r2SCAN+rVV10 predicts that potassium plutonium hafnium telluride (K2PuHfTe4) (P2/m) has a net magnetic moment μ of 0.75 Bohr magnetons per atom.
r²SCAN gives scandium magnesium antimonide (ScMg2Sb) (P4/mmm) a Sc 3d orbital occupancy per atom of 2.3, an occupied Sc 3d band centre relative to EF of -1.72 eV, a Sb 5s orbital occupancy per atom of 1.7, an occupied Sb 5s band centre relative to EF of -10.54 eV, a Sb 5p orbital occupancy per atom of 4.4 and an occupied Sb 5p band centre relative to EF of -3.92 eV.
r²SCAN predicts that TiVCP (P-3m1) has a ħω_p of 2.91 eV, a root-mean-square Fermi velocity of 3.83 ×10⁵ m/s, a resistivity–mean free path product (ρλ) of 23.5 ×10⁻¹⁶ Ω m², an ωp,min of 2.88 eV, a plasma frequency along the direction where it is highest of 2.96 eV and a figure of merit ρλ along the optimal transport axis of 23.1 ×10⁻¹⁶ Ω m².
r²SCAN gives ordered NiGe0.25Si0.75 (P21/m) a theoretical E_gap of 0.00 eV.
r²SCAN predicts that CoLaAsN (P4/nmm) has a NN As–N separation of 1.91 Å, a NN Co–As separation of 2.28 Å and a NN La–N separation of 2.42 Å.
r²SCAN predicts that tricalcium tungstate (R-3) has a band gap pressure coefficient of 15.8 meV/GPa, a theoretical volume deformation potential of the band gap aV of -1.87 eV, a theoretical direct band gap deformation potential ∂Eg,dir/∂ln V of -1.87 eV and a bulk modulus B of 118 GPa.
r2SCAN+U gives calcium manganese oxide (Ca3MnO4) (Pmmm) an electric field gradient (EFG) Vzz at manganese nuclei of 1.83 ×10²¹ V/m², an asymmetry parameter η of the Mn EFG tensor of 0.61, a Mn quadrupolar coupling magnitude of 14.6 MHz and a Mn NQR frequency ν_NQR (highest line) of 4.12 MHz.
r²SCAN predicts that CrCs2Te3O12 (R-3m) has a net magnetic moment μ of 0.00 Bohr magnetons per atom.
r2SCAN+U predicts that BaW4O12 (Im-3m) has a Ba 5p orbital occupancy per atom of 5.8, an occupied Ba 5p band centre relative to EF of -12.16 eV, a W 5d orbital occupancy per atom of 3.1, an occupied W 5d band centre relative to EF of -5.99 eV, an O 2p orbital occupancy per atom of 4.9 and an occupied O 2p band centre relative to EF of -4.98 eV.
r²SCAN gives Ca2LaSn (P4/mmm) a nearest-neighbour spacing d(Ca–Ca) of 3.52 Å and a NN La–Sn separation of 3.52 Å.
HSE predicts that La2OSeF2 (P63/m) has a theoretical smallest direct band-gap energy Eg,dir of 3.59 eV and a theoretical fundamental gap including spin–orbit effects of 3.49 eV.
r²SCAN predicts that holmium niobate (C2/c) has an E_f of -3.49 eV atom⁻¹.
r2SCAN+rVV10 gives strontium sulfide (Sr6S5) (C2/m) a S 3p orbital occupancy per atom of 5.4 and a band center ε_3p − E_VBM of occupied S states of -3.75 eV.
r2SCAN shifted to the HSE06 gap gives chromium dinitride (P-6m2) a theoretical absorption onset relative to the band gap of 0.45 eV, a direct-transition absorption onset at α = 10 × 10⁴ cm⁻¹ of 1.51 eV, an α_dir(589 nm) of 28 per μm and a η_max of an ideal 0.5 μm thick solar cell (direct transitions only) of 11.4 %.
r²SCAN predicts that the 99Ru nuclear gamma resonance (NGR) spectrum of Ru-Rh-Pt compound Ru4RhPt4 (I4/mmm) has an isomer shift at Ru nuclei with respect to a metallic Ru absorber of -0.14 mm/s, a quadrupole coupling eQV_zz at the Ru site of -0.13 mm/s, an electric field gradient (EFG) Vzz at ruthenium nuclei of -1.63 ×10²¹ V/m² and an asymmetry parameter η of the Ru EFG tensor of 0.57.
r²SCAN gives iron nickel arsenide (FeNi5As) (P4/mmm) a theoretical E_gap of 0.00 eV.
r²SCAN gives CaP2O6 (C2/c) a mean Bader basin volume V_Bader of Ca of 12.2 Å^3, a mean Bader basin volume V_Bader of P of 2.8 Å^3 and a mean Bader basin volume V_Bader of O of 16.6 Å^3.
r²SCAN gives KBa3IrO6 (R-3c) a hole effective mass mh* in the (001) plane of 14 m₀ and an effective hole mass along the crystallographic c axis of 16 m₀.
r²SCAN gives ordered ScSb0.75As0.25 (Cmmm) (remark: metallic, and in good metals electrons carry most of the heat) a B/G ratio of 1.67, a speed of sound (longitudinal) of 5.02 km s⁻¹, a transverse speed of sound of 2.90 km s⁻¹, a mean sound velocity vm of 3.21 km s⁻¹, a ΘD of 331 K and a minimum phonon thermal conductivity of 0.72 W/mK.
r²SCAN predicts that the 119Sn nuclear gamma resonance (NGR) spectrum of Hf-Ni-Sn compound Hf2NiSn (P21/m) has a Sn Mössbauer shift δ (w.r.t. CaSnO3 or SnO2) of 1.67 mm/s, a Mössbauer quadrupole splitting of tin of -0.68 mm/s, an electric field gradient (EFG) Vzz at tin nuclei of 7.98 ×10²¹ V/m² and an asymmetry parameter η of the Sn EFG tensor of 0.43.
r²SCAN predicts that Ra2EuB2O6 (C2/m) has a density of states at the Fermi energy of 0.044 per eV per atom.
HSE gives Ti2Mn6Ca7SrO20 (P1) a theoretical E_gap of 0.00 eV.
r²SCAN predicts that hafnium chromium carbide (HfCrC) (P-62m) has a mean Bader basin volume V_Bader of Hf of 12.1 Å^3, a mean Bader basin volume V_Bader of Cr of 11.1 Å^3 and a mean Bader basin volume V_Bader of C of 12.0 Å^3.
r2SCAN+U+rVV10 gives cesium lead chromium chloride (CsPbCrCl6) (P312) an energy above the convex hull of 86 meV per atom, a volumetric mass density of 3.29 g/cm3 and a formation enthalpy with spin-orbit coupling of -1.533 eV atom⁻¹.
r²SCAN predicts that lanthanum gold germanide (LaAu4Ge2) (Cmmm) has a reflectance at 450 nm of 51 %, a reflectance at 550 nm of 56 %, a reflectance at 633 nm of 55 % and a reflectance at 650 nm of 56 %.
r²SCAN gives Cu2Au2Bi (P4/mbm) a volume-specific absorption cross-section σ_abs/V of a small sphere in H₂O (400–700 nm) of 14 μm²/μm³ and a volume-specific absorption cross-section σ_abs/V of a small sphere in H₂O (700–1350 nm) of 3.8 μm²/μm³.
r²SCAN predicts that the Ti-Mn-Al compound Ti3Mn2Al (P4/mmm) has a Ti 3d partial density of states at the Fermi level per eV per Ti atom of 0.41, a Mn 3d partial density of states at the Fermi level per eV per Mn atom of 0.42 and an Al 3p partial density of states at the Fermi level per eV per Al atom of 0.18.
r2SCAN+U gives sodium silver copper fluoride (Na4AgCu3F12) (Im-3) an asymmetry parameter η of the Cu EFG tensor of 0.12, a Cu quadrupolar coupling magnitude of 85.6 MHz, a Cu NQR frequency ν_NQR (highest line) of 42.9 MHz, an electric field gradient (EFG) Vzz at fluorine nuclei of 12.3 ×10²¹ V/m² and an asymmetry parameter η of the F EFG tensor of 0.03.
r2SCAN+U predicts that strontium gallium titanium oxide (Sr3Ga8Ti3O20) (P-1) has a shear modulus of 43.9 GPa, a Young's modulus of 114 GPa, a Poisson ratio (ν) of 0.30, a volumetric mass density of 4.75 g/cm3, a bulk modulus B of 88.5 GPa and a universal elastic anisotropy index of 0.61.
r2SCAN+U shifted to the HSE06 gap gives KLiMn(CO3)(PO4) (P21) a long-wavelength refractive index of 1.63, an ion-clamped dielectric constant of 2.66, a n(589 nm) of 1.66, a birefringence in the long-wavelength limit of 0.118, a Δn(589 nm) of 0.140 and an Abbe no. of 25.
r²SCAN gives lithium hexafluorozirconate (C2/c) a V/N of 10.2 Å3/atom. Experimentally, Li2ZrF6 (P-31m) has a volume of 11.12 Å³/atom (diffraction).
r2SCAN+rVV10 predicts that lead indium chloride (PbIn6Cl8) (R-3) has an energy above the convex hull of 58 meV per atom, an E_coh of 3.01 eV atom⁻¹, a volumetric mass density of 4.11 g/cm3 and a formation enthalpy with spin-orbit coupling of -1.017 eV atom⁻¹.